Simulation summary

r2SCAN+SOC predicts that ScTaMoIr in F-43m (in the unit cell of TiTaMoIr) has a mean density of states in a window of roughly ±0.2 eV centred on EF of 0.843 states/eV per atom. GGA-PBEsol predicts that SiC (silicon carbide) in Cm has a mean atomic volume of 11.2 Å^3/atom. Experiment gives SiC (24-layer polytype, R3m) a volume of 10.37 Å³/atom (diffraction). SevenNet-0 (machine-learned potential) gives W2Mo4AlGa in P-1 (P-1 order) a bulk modulus K of 254 GPa. r²SCAN gives PoCl2 in P4/mmm (P4/mmm symmetry prior to optimization) a lattice constant a of 5.008 Å, a c of 3.368 Å, a density ρ of 5.502 g/cm3, a nearest-neighbor distance averaged over all atoms of 3.018 Å and a smallest separation between any polonium atom and another atom of 3.018 Å. In the lab, PoCl2 (orthorhombic, Pmmm) shows a density of 6.5 g/cm³ (calculated from X-ray cell). SevenNet-0+D3(BJ) (machine-learned potential) predicts that CBrN in R3m has an elastic stiffness constant C44 of 2.06 GPa and a VRH Poisson's ratio of 0.306. GGA-PBEsol predicts that YCdAl4 in F-43m (remark: without LO-TO splitting) has a highest-frequency Γ mode without LO–TO splitting of 398 cm^-1. LAK predicts that NiIrCu6 in P4/mmm has a mean density of states in a window of roughly ±0.2 eV centred on EF of 0.685 states/eV per atom. r²SCAN gives Mo2Co in I4/mcm (-2.25% strain applied along the [110] axis) a mean density of states in a window of roughly ±0.2 eV centred on EF of 1.012 states/eV per atom, an energy relative to the unstrained structure of 6.136 meV atom⁻¹ and a stress along the uniaxial loading direction (positive for tension) of -6.488 GPa.